[r²SCAN] Y4InN3 [Cmcm] (remark: the magnetic order is undecided): net spin moment = 0.07 μB/atom
[r²SCAN] tetragonal Pd₄ErCa₃ [P4/mmm, tetragonal] (remark: 4f moments left out): net spin moment = 0.00 μB/atom
[HSEsol] CuAu-ordered In₀.₅Al₀.₅As: net spin moment = 0.00 μB/atom
[r²SCAN] orthorhombic IrTa [Pmma, orthorhombic]: net spin moment = 0.00 μB/atom
[r²SCAN+rVV10] tetragonal FeLiP [P4/nmm, tetragonal]: net spin moment = 0.00 μB/atom
[optB86b-vdW] Dy2Sc [P63/mmc] (remark: 4f moments left out): net spin moment = 0.00 μB/atom
[r²SCAN+rVV10] tetragonal GaGe₂Bi [I4̄2d, tetragonal]: net spin moment = 0.00 μB/atom
[r²SCAN] monoclinic ZnSr₂TeO₆ [C2/m, monoclinic]: net spin moment = 0.00 μB/atom
[r²SCAN+U] rhombohedral CeCrB₂O₆ [R3̄, rhombohedral]: net spin moment = 0.40 μB/atom
[HSE] wurtzite MgTe [P6₃mc, hexagonal]: net spin moment = 0.00 μB/atom
[r²SCANh] calcite-type InBO₃: net spin moment = 0.00 μB/atom
[r²SCAN] trigonal InMg₂Ca₃ [P3̄m1, trigonal]: net spin moment = 0.00 μB/atom
[r²SCAN] tetragonal Mg₂Y₂La [I4/mmm, tetragonal]: net spin moment = 0.13 μB/atom
[r²SCAN] cubic Co₂Y₂O₇ [Fd3̄m, cubic]: net spin moment = 0.00 μB/atom
[HSE] orthorhombic Bi₂K₈Te [Immm, orthorhombic]: net spin moment = 0.00 μB/atom
[r²SCAN] cubic Co₇V [Fm3̄m, cubic]: net spin moment = 1.22 μB/atom
[optB86b-vdW] laitakarite (Bi₄Se₃) [R3̄m, rhombohedral]: net spin moment = 0.00 μB/atom
[r²SCAN+rVV10] orthorhombic Rb₅AsS₄Br₂ [Amm2, orthorhombic]: net spin moment = 0.00 μB/atom
[r²SCAN] orthorhombic Gd₂BaS₄ [Pnma, orthorhombic] (remark: the magnetic order is undecided): net spin moment = 0.00 μB/atom
[r²SCAN] Hf3Ni3Sb4 [I-43d]: net spin moment = 0.00 μB/atom
[r²SCAN+rVV10] orthorhombic VCdO₃ [Pnma, orthorhombic] (remark: the magnetic order is undecided): net spin moment = 0.20 μB/atom [measured: net moment 0.2 μB/atom (roughly, at 2 K, by SQUID magnetometry, on a polycrystal)]
[r²SCAN] Chevrel-phase Mo₆SmS₈ (remark: 4f moments left out): net spin moment = 0.00 μB/atom
[r²SCAN+rVV10] tetragonal Th₄SbTe₃ [P4/mmm, tetragonal]: net spin moment = 0.00 μB/atom
[r²SCAN] CaF2 [Fm-3m]: net spin moment = 0.00 μB/atom